Calculated properties

- CoAg3 (space group Pm-3m): EAM (force field) volume 15.6 Å³ per atom
- C2H5O3Re (space group P21/c), at 6 GPa: HSE06+D3 volume 8.7 Å³ per atom; vs experiment: C2H5O3Re (P21/c) at ambient pressure: volume = 11.16 Å³/atom (150 K, diffraction)
- hcp Al (space group P63/mmc): LDA volume 15.8 Å³ per atom; vs experiment: Al (Fm-3m): volume = 16.60 Å³/atom (diffraction)
- Rb2PdS2 (space group Cmc21): PET-OMat-S (machine-learned potential) volume 28.0 Å³ per atom
- Sn2GeSeTe2 (space group P3m1): PBEsol volume 27.9 Å³ per atom
- Ba2Ni4Sn3Bi (space group P-4m2): HSE06 volume 22.5 Å³ per atom
- CaZrPb2O6 (space group P4mm): LDA+U volume 14.5 Å³ per atom
- platinum(III) bromide (PtBr3) (space group P321): PBEsol volume 26.4 Å³ per atom; vs experiment: PtBr3 (R-3): volume = 27.06 Å³/atom (diffraction)